First-principles data

With DFT (PBEsol), we obtain for monoclinic ordered Si$_{2.5}$Ge$_{1.5}$C [Cm] an average volume per atom of 16 Å³/atom. With rVV10, we obtain for 2H-niobium disulfide an average DOS within approximately ±0.2 eV of the Fermi level of 0.961 states/eV per atom. Calculations on monoclinic Ge$_{2}$Bi$_{2}$S$_{5}$ [Cm] with DFT (LDA) yield an average volume per atom of 23 Å³/atom. With HSEsol, we obtain for monoclinic PtHfSSe$_{3}$ [Pm] a calculated bandgap energy of 0.4 eV. Calculations on tetragonal BiPb(110) [P4/mmm] (7.5 Å thick film) with DFT (PBEsol) (remark: doubtful: the k-mesh, or the interpolation on it, may be too coarse) yield an average DOS within approximately ±0.2 eV of the Fermi level of 0.556 states/eV per atom. With PBE+D3(BJ), we obtain for monoclinic ordered AlP$_{0.25}$Sb$_{0.25}$As$_{0.5}$ [Pm] (remark: doubtful) a m$_{e}$* of 0.28 m_e. Calculations on a sheet of monoclinic ordered In$_{0.5}$Ga$_{0.5}$Se [Pm] (number of layers: 2) with DFT (LDA) (remark: doubtful) yield an electron affinity χ of 4.8 eV. With DFT (PBE), we obtain for ZrTi2H3 [Pm] an average DOS within approximately ±0.4 eV of the Fermi level of 0.650 states/eV per atom. With DFT (r2SCAN), we obtain for cubic WNiPbSrO$_{6}$ [F-43m] a calculated density of 8.463 g/cm3, an average nearest-neighbour interatomic distance of 2.110 angstrom, a lattice parameter a of 7.922 angstrom, an average nearest-neighbor distance around Pb (CN = 12) of 2.801 angstrom and an average nearest-neighbor distance around Sr (CN = 12) of 2.801 angstrom. With rev-vdW-DF2, we obtain for an I-for-S substitution (site 2 of 4) in rhombohedral GeSb$_{2}$S$_{4}$ [R3m] (1 out of 16) a lattice parameter a of 3.880 angstrom, a unit-cell parameter c of 39.28 angstrom, a doped-site bond distance d$_{avg}$, averaged over the 3 nearest neighbours of 3.121 angstrom and an atomic volume change ΔΩ/Ω$_{0}$ of 5.165 %. Calculations on monoclinic ordered Mg$_{0.25}$Cd$_{0.25}$Zn$_{0.5}$O [Pm] with PBE+D3(BJ) yield a m$_{e}$* of 0.17 m_e. With hybrid DFT (HSE06), we obtain for the (11-20) surface plane of YLuSe2F2 [R-3m, No. 166] (4.0 Å film) an electron affinity χ of 3.3 eV. In the lab, Ag (Fm-3m) shows a mean surface energy of 1.14 J/m² (crystal-vapor). Calculations on fcc silver(001) (12.2 Å thick film) with EAM (force field) yield a surface energy per unit area of 0.9 J m⁻². Calculations on monoclinic ordered PbSi$_{1.5}$Ge$_{2.5}$ [Cm] with PET-OMat-S (machine-learned potential) yield a ΔH$_{f}$ of 0.2 eV/atom. Calculations on a neutral S vacancy (site 1 of 2) in NiPS3 [C2/m] (30-atom cell) with rVV10 yield a maximum atomic displacement in the host lattice of 0.314 angstrom. Calculations on a sheet of skippenite (Bi$_{2}$Se$_{2}$Te) [R-3m] (number of layers: 2) with PBE+D3(BJ) yield an energy of cleavage of 0.4 J m⁻². With DFT (LDA), we obtain for chalcopyrite silver indium sulfide(110) [I-42d] (4.2 Å thick film) an electron affinity χ of 4.2 eV. Calculations on tetragonal CoFe$_{2}$Mn [P4mm] with DFT (PBEsol) yield an average volume per atom of 11 Å³/atom. With DFT (PBE), we obtain for the (11-20) surface of CrMnTe2 [P-3m1] (4.2 Å film) a net magnetization of 2.0 Bohr magnetons per atom. Calculations on a sheet of monoclinic SnSSe [C2/m] (1-layer) with HSE06@PBE yield an electron affinity χ of 5.0 eV. With DFT (PBEsol), we obtain for a neutral Mn-on-Al antisite in Cu2Sb-type MnAlGe [P4/nmm] (24-atom cell) a mean radial displacement of the defect's first coordination shell (positive outward) of -0.025 angstrom and a maximum atomic displacement in the host lattice of 0.087 angstrom. In experiments on FeLaSi (P4/nmm), the work function is 3.2 eV (powder). With PW91, we obtain for tetragonal FeLaSi(100) [P4/nmm] (12.1 Å thick film) (remark: doubtful) an electron work function of 2.8 eV. Calculations on a sheet of monoclinic ordered Hf$_{0.5}$Zr$_{0.5}$SeTe [P2/m] (1-layer) with PBE+D3(BJ) (remark: doubtful) yield an electron work function of 4.9 eV. Calculations on a Sb-for-Si substitution in trigonal ordered Sn$_{0.375}$Si$_{0.125}$Ge$_{0.5}$ [P3m1] (1 out of 4) with DFT (PBEsol) (remark: doubtful) yield a total spin moment per cell of 0.134 Bohr magnetons and a max. atomic spin moment m$_{s}$ of 0.006 Bohr magnetons.